First-principles data

BaHg3Sc2Os2O12 [Pn-3] by HSE06 -> calculated direct band gap 1.48 eV
triclinic TiSi$_{2}$O$_{5}$ [P$\bar{1}$] by r2SCAN+U -> calculated direct band gap 1.19 eV
orthorhombic Li$_{2}$B$_{3}$O$_{4}$N [Cmc2$_{1}$] by HSE06 -> calculated direct band gap 8.21 eV
CaOs2O6 [Pnma] by HSE06 -> calculated direct band gap 1.62 eV
monoclinic Al$_{2}$TiO$_{5}$ [C2/c] by r2SCAN -> calculated direct band gap 2.71 eV
orthorhombic MgHgSe$_{2}$ [Pmn2$_{1}$] by HSE06 -> calculated direct band gap 1.35 eV, calculated E$_{g}$^SOC 1.29 eV
tetragonal PBr$_{5}$ [P4/nmm] by HSE06 -> calculated direct band gap 3.10 eV
tetragonal AuCsBr3 perovskite by HSE06 -> calculated direct band gap 0.79 eV [lab value: band gap = 1.6 eV (optical measurement)]
rhombohedral Mg$_{3}$Cd$_{2}$O$_{5}$ [R$\bar{3}$m] by r2SCAN -> calculated direct band gap 2.44 eV
orthorhombic Ga$_{2}$HfTaN$_{5}$ [Pca2$_{1}$] by r2SCAN -> calculated direct band gap 1.40 eV
orthorhombic YNiCoO$_{4}$ [Pnma] by r2SCAN+U -> calculated direct band gap 1.83 eV
ZrWO4 [P2/c] by r2SCAN -> calculated direct band gap 0.58 eV
alpha-BeSO$_{4}$ by HSE06 -> calculated direct band gap 9.52 eV
rhombohedral Y$_{2}$Mn$_{2}$Te$_{5}$ [R$\bar{3}$m] by r2SCAN+rVV10 -> calculated direct band gap 1.16 eV
CaBeO2 [I-42d] by HSE06 -> calculated direct band gap 6.74 eV
rhombohedral Ca$_{3}$ScMoO$_{6}$ [R$\bar{3}$c] by HSE06 -> calculated direct band gap 2.28 eV
spinel CoCr2O4 [Fd-3m] by r2SCAN+U -> calculated direct band gap 2.67 eV [lab value: band gap = 2.5 eV (single crystal, 10 K, optical conductivity onset from reflectivity)]
monoclinic Fe$_{2}$ScSbS$_{5}$ [P2$_{1}$/m] by HSE06+D3 -> calculated direct band gap 1.68 eV, crystal density 3.83 g/cc
rhombohedral NaCuNi$_{3}$O$_{8}$ [R$\bar{3}$m] by HSE06 -> calculated direct band gap 2.77 eV, crystal density 4.19 g/cc, energy above the convex hull of competing phases 166 meV atom⁻¹
MgZnGa2O5 [C2/m], no spin by r2SCAN+U -> calculated direct band gap 1.90 eV
Ba2HgAs2 [Ibam] by r2SCAN+rVV10 -> calculated direct band gap 0.74 eV
hexagonal Zn$_{3}$GeO$_{5}$ [P6$_{3}$/mmc] by r2SCAN -> calculated direct band gap 1.13 eV
Fe3GaO6 [Pna21] by r2SCAN+U -> calculated direct band gap 2.44 eV
orthorhombic Li$_{2}$NiO$_{2}$ by r2SCANh -> calculated direct band gap 3.20 eV, crystal density 3.80 g/cc, energy above the convex hull of competing phases 30 meV atom⁻¹